DFT results

compound & space group & system & expt. & theory & remark & result \\
\hline
AgCuAuSn & Pmmm & - & - & rVV10 & - & atomic volume 18.4 Å³/atom \\
C12H8Br2AuN4 & P-1 & - & - & HSE06+D3(BJ) & doubtful: it includes the strain energy of another functional's geometry & formation energy per atom 0.08 eV atom⁻¹ \\
H6PdRb2 & Fm-3m & - & - & MGGAC & - & effective mass of electrons 0.72 m_0 \\
alpha-cristobalite silica & P41212 & - & volume = 14.27 Å³/atom (296 K, diffraction) & rigid-ion Morse (force field) & - & atomic volume 13.3 Å³/atom \\
C2H12F6N6Ti & C2/m & - & - & evGW@r2SCAN & - & computed electronic band gap 8.78 eV \\
MoTa7 & I4/mmm & biaxially strained by +1% in the (001) plane & - & DFT (r2SCAN) & - & atomic volume 17.9 Å³/atom \\
Br6MgSbTl & P-31c & - & - & PET-OMat-S (machine-learned potential) & - & atomic volume 36.7 Å³/atom \\
HfTe6VZr & Cm & - & - & r2SCAN+rVV10 & - & cell parameter a 15.00 Å; lattice parameter b 3.875 Å; c-axis length 9.534 Å; theoretical density 6.859 g/cm3; average distance from each atom to its closest neighbor 2.823 Å; β (conventional cell) 108.3 deg \\
I2MgO2Sr2 & C2/m & biaxially strained by -1% in the (001) plane & - & DFT (PBEsol) & - & E_strain 1.453 meV atom⁻¹; mean in-plane stress (negative in compression) -0.957 GPa \\
Cu4GaZr & F-43m & - & - & DFT (r2SCAN) & - & bulk modulus B 146 GPa \\
CaGeSe2 & Fd-3m & - & - & PET-OMat-S (machine-learned potential) & - & formation energy per atom -1.06 eV atom⁻¹ \\
Cd3Mg2O6Zn & P2/m & - & - & vdW-DF-cx & doubtful: the gap is so narrow that the bands may be inverted & directionally averaged hole effective mass (harmonic mean) 0.782 m_0 \\